First-principles data

Task: estimate the DFT-HSE06 result for Na₂Ca₂C₃O₉ (No. 38).
Answer: calculated largest Eg near the Fermi energy 6.566 eV and calculated HOMO-LUMO energy gap ΔEHL 6.566 eV
As measured, Na2Ca2C3O9 (Amm2) has an optical gap of 6.05 eV (powder, UV cutoff edge in diffuse reflectance).